1. CoB (I4_1/amd): DFT-r2SCAN volumetric mass density 7.55 g cm⁻³, cohesion energy 5.71 eV/atom, density of states at the Fermi energy 0.379 per eV per atom [experimental value: CoB (Pnma): density = 7.25 g/cm³ (291 K)]
2. ZnF2 (Fd-3m): DFT-PBE calculated band gap 4.3 eV [experimental value: ZnF2 (P42/mnm): band gap = 7.0 eV]
3. RbCr3TeO8 (C2/m): DFT-HSE06 HSE06 band gap reduction on ferromagnetic spin alignment 0.87 eV, E_g (HSE06, FM) 2.14 eV
4. Na3Ni10O20 (P-1): r2SCAN+rVV10 volumetric mass density 4.32 g cm⁻³, decomposition energy (negative if stable) 12 meV/atom, cohesion energy 4.49 eV/atom
5. BaGe6 (R-3c), compare: mixture: LDA against the same mixture formation energy with respect to competing phases (LDA) 100 meV/atom
6. Cs2CoMnF6 (I4/mmm): r2SCAN+rVV10 exchange splitting of the conduction band minimum 2.30 eV
7. NaCuBe2O4 (C2/m): DFT-HSE06 calculated band gap 2.4 eV
8. Ga2HfO4 (P2/m): DFT-r2SCAN total magnetic moment per atom 0.0 μB per atom
9. CdGeP2 (Pna2_1), gap: HSE06, wavelength: 589, thickness: 500: r2SCAN+D4 with independent particles and HSE06's gap, at long wavelengths static refractive index in the independent-particle approximation 3.11, IPA birefringence Δn(0) in the static limit 0.051 [experimental value: CdGeP2 (I-42d): size of the birefringence = 0.0135 (at 2100 nm, optically positive, prism); CdGeP2 (chalcopyrite, I-42d): refractive index = 3.15 (at 10600 nm)]
10. Zr2GeO6 (P-1): DFT-PBE volume per atom 11 Å³/atom
11. CuNbF6 (R-3): B3LYP volume per atom 18 Å³/atom
12. HfZr2TaAl3 (P-6m2): DFT-r2SCAN volume per atom 19 Å³/atom
13. CsMnF5 (Pnma): r2SCAN+U formation energy per atom -2.8 eV/atom
14. NaSc(CO3)2 (R-3): DFT-HSE06 calculated minimum direct band gap 6.27 eV
15. SrZrBi (I4/mmm), no spin: DFT-r2SCAN volumetric mass density 6.92 g cm⁻³, cohesion energy 3.88 eV/atom, density of states at the Fermi energy 0.897 per eV per atom
16. K2SnBr6 (P-31m): r2SCAN+rVV10 total magnetic moment per atom 0.0 μB per atom
17. Zr5Sn3N (P63/mcm): DFT-r2SCAN volumetric mass density 7.67 g cm⁻³, decomposition energy (negative if stable) -18 meV/atom, cohesion energy 5.73 eV/atom, density of states at the Fermi energy 0.50 per eV per atom
18. Cs2CoGaO4 (P1): r2SCAN+rVV10 maximum magnetic moment on an individual atom 2.56 μ_B, saturation magnetization 0.00 T, ferromagnetic stabilization energy relative to the lowest competing magnetic order -202 meV per magnetic atom
19. Cs2V2HBr5 (Amm2): r2SCAN+U decomposition energy (negative if stable) 24 meV/atom
20. Hg4O2BrF (P1): r2SCAN+rVV10 volume per atom 22 Å³/atom
21. Rb3SbS2F4 (P3m1): r2SCAN+rVV10 total magnetic moment per atom 0.0 μB per atom
22. Cs2KOsO6 (Fmm2): DFT-HSE06 calculated band gap 2.7 eV
23. BaLaV2O6 (P4/mmm): DFT-r2SCAN total magnetic moment per atom 0.0 μB per atom
24. Lu4IrAu3 (Pm), spin-restricted: DFT-r2SCAN shear modulus 33 GPa, Young's modulus E 91 GPa